According to PET-MAD-S 1.6 (machine-learned potential), TaMo2N3 (space group P-3m1) has a volume of 10.3 A^3/atom.

According to DFT-PBE, HfTa₅C₆ (space group No. 164) has a density of 13.99 g/cm3, a mean nearest-neighbor separation of 2.245 Å, a unit-cell parameter a of 3.185 Å, a lattice parameter c of 15.60 Å and an average nearest-neighbor distance at the 6-coordinate Hf site of 2.300 Å.

At the r²SCAN+SOC level, Mo₃W (space group No. 65) (remark: doubtful: it includes the strain energy of another functional's geometry) shows a ΔE_f of 0.01 eV/atom.

At the DFT-PBEsol level, Ti₂SrBaS₆ (space group No. 123) shows an electronic DOS in a window of about ±0.2 eV centered on the Fermi energy of 0.266 states/eV per atom.

According to PBE+D3(BJ), epsilon-indium monoselenide (space group No. 187) (+2% biaxial strain in the (0001) plane) has an ε_zz (z normal to the (0001) plane) of -1.692 %.

At the PET-MAD-S 1.6 (machine-learned potential) level, AgMo₃ (space group No. 10) shows a volume of 16.0 A^3/atom.

At the HSEsol level, AlGa₂InAs₄ (space group No. 160) (-3% uniaxial strain along [0001]) shows a computed E_g of 0.84 eV.

At the PET-OMAD-S (machine-learned potential) level, BaGeSi (space group R3m) shows a volume of 27.5 A^3/atom.

At the PBE+D3(BJ) level, S (sulfur) (space group No. 152) (+1.6% biaxial strain in the (11-20) plane) shows a unit-cell parameter a of 4.359 Å, a lattice parameter c of 4.481 Å, a density of 2.204 g/cm3, a mean nearest-neighbor separation of 2.084 Å, a d_min(S–first shell) of 2.084 Å and a distance from S to its farthest first-shell neighbor of 2.085 Å. Measurements on unstrained S (S8 molecular solid, Fddd) find a density of 2.07 g/cm³ (298 K).

At the DFT-PBEsol level, FeCo₃ (space group No. 221) shows a bulk modulus of 226 GPa.

At the vdW-DF-cx level, wurtzite silicon carbide (started as wurtzite) shows a modulus of rigidity (Hill average) of 187.3 GPa, a Young's modulus (Voigt–Reuss–Hill average) of 437.6 GPa, an energy relative to the P-6m2 phase of -597.1 meV per atom, a ν_H of 0.168 and a calculated Vickers hardness (empirical relation) of 28.28 GPa. As measured, SiC (6H, P63mc) has a Young's modulus of 470 GPa (single crystal, 298 K, indentation on basal plane; platelets with minor 4H, indentation elastic recovery). As measured, SiC (phase not stated) has a shear modulus of 187 GPa (ceramic), a Poisson's ratio of 0.19 (bulk value) and a Knoop hardness of 2600 kgf/mm² (500 g load).

At the WC level, HfTiCN (space group No. 166) (+2% uniaxial strain along [11-20]) shows an electronic DOS in a window of about ±0.2 eV centered on the Fermi energy of 0.321 states/eV per atom.

At the r²SCAN+rVV10 level, Zn₄Cu₄AsP₃ (space group No. 215) (-3% biaxial strain in the (001) plane) (remark: doubtful) shows a strain energy per atom of 9.882 meV per atom.

At the DFT-r2SCAN level, NbTiSr₂O₆ (space group No. 123) (+1.6% biaxial strain in the (100) plane) shows a computed E_g of 0.00 eV.

At the DFT-PBE level, L12 lanthanum tristannide (remark: doubtful) shows an electronic DOS in a window of about ±0.2 eV centered on the Fermi energy of 0.609 states/eV per atom.

At the DFT-PBEsol level, Mo₂HfN₃ (space group No. 194) shows a ΔE_f of -0.91 eV/atom.

According to DFT-HSE06, BiScO₃ (bismuth scandate) (space group No. 161) (-1% biaxial strain in the (0001) plane) has a computed E_g (direct) of 4.330 eV.

At the DFT-r2SCAN level, Tl₃Lu (space group No. 221) (on the lattice of LaTl3) (remark: doubtful) shows an electronic DOS in a window of about ±0.2 eV centered on the Fermi energy of 0.560 states/eV per atom.

At the rVV10 level, CdI2-type MgI2 (space group P-3m1) (-0.8% biaxial strain in the (0001) plane) shows a volume of 34.2 A^3/atom. Measurements on unstrained MgI2 (P-3m1) find a volume of 34.18 Å³/atom (150 K, diffraction).

According to DFT-PBE, NbTaTiN₃ (space group No. 44) (-0.5% uniaxial strain along [010]) has a volume of 10.4 A^3/atom.

According to DFT-r2SCAN, NaLaSn2O6 (space group Fm-3m) has a volume of 13.1 A^3/atom.

At the SevenNet-0 (machine-learned potential) level, GaScZnC₂ (space group No. 115) shows a stiffness matrix element C44 of 59.08 GPa and a ν_H of 0.345.

According to DFT-PBE, Sn₂CdZnO₆ (space group No. 8) (-2.25% uniaxial strain along [001]) has a computed E_g (direct) of 1.007 eV.

At the DFT (LDA) level, delta′-LiAl3 (space group Pm-3m) (+0.75% uniaxial strain along [111]) (remark: without LO-TO splitting) shows a highest optical phonon frequency at Γ of 381 cm^-1.